Simulation summary

formula; space group; system; observed; theory; remark; result
alpha-MoCl3; C2/m; 2D sheet, thickness of 2 layers; -; DFT-LDA; -; ionization energy 5.35 eV
MoSeTe; Cm; -; -; rev-vdW-DF2; -; formation energy -0.45 eV per atom
gamma′-AlNi3; Pm-3m; -; -; EAM (force field); -; volume 11.0 Å³ per atom
Ca2Ge; Fm-3m; neutral Ge vacancy, 48-atom cell; -; r2SCAN meta-GGA; -; "mean outward shift of the defect site's first shell of neighbours 0.123 Å; largest shift of a host atom 0.123 Å"
Ga3PAsSb; P3m1; neutral P on the As site, 24 atoms per supercell; -; DFT (PBEsol); -; "mean outward shift of the defect site's first shell of neighbours -0.062 Å; largest shift of a host atom 0.066 Å"
Si3CGe2; Imm2; (100)-oriented surface, d_slab = 3.6 Å; -; DFT (PBE); -; electron affinity 4.16 eV
Ti2CSn MAX phase; P63/mmc; Ta substituting for Ti, 6.25% Ta; -; AM05; -; density of states within about 0.4 eV of the Fermi level 0.500 states/eV per atom
Ir4ZnAlB4; C2/m; neutral H in an interstitial position, 30-site supercell, all Δμ = 0 relative to the elemental phases; -; DFT (PBEsol); -; formation energy 0.91 eV
CuCrS2; R3m; Pb substituting for Cr, 1 in 7; -; r2SCAN meta-GGA; -; "lattice constant a 3.589 Å; lattice constant c 18.31 Å; mean distance from the doped site to its 7 nearest neighbours 2.788 Å; change in volume per atom 4.253 %"
CsYCdTe3; Cmcm; -; -; DFT (PBE); -; "density 5.071 g/cm³; mean distance to the nearest neighbour 3.069 Å; lattice constant a 4.550 Å; lattice constant b 17.36 Å; lattice constant c 11.89 Å; mean distance from Te to its 3 nearest neighbours 3.012 Å"
cubic RuTe2; -; neutral Li in an interstitial position, supercell size: 24 atoms, chemical potential limit: Te-rich; -; DFT-LDA; doubtful: it includes the strain energy of another functional's geometry; formation energy 0.45 eV
ordered Ge0.25Si0.75; R3m; (11-20)-oriented surface, slab thickness 7.8 Å, H-passivated; -; BLYP; -; calculated band gap 1.40 eV
antifluorite Na2S; -; (110)-oriented surface, d_slab = 9.3 Å; -; DFT (PBE); -; surface energy 0.38 J/m²
GeS2; P42/nmc; 2D sheet, thickness of 2 layers; -; PBE+D3(BJ); -; "mean distance to the nearest neighbour 2.250 Å; height between the outermost atoms 8.302 Å; mean spacing of the layers 5.449 Å"
Cu2O; Pn-3m; (111) surface, 7.3 Å film; ionisation energy = 5.54 eV (cuprite, simple cubic, (111) face, 300 K, photoemission with 6 eV laser light); DFT (PBE); -; ionization energy 4.83 eV
La2PbSnO6; R-3; -; -; vdW-DF-cx; -; "calculated widest gap near the Fermi level 2.602 eV; calculated gap between filled and empty levels 2.602 eV"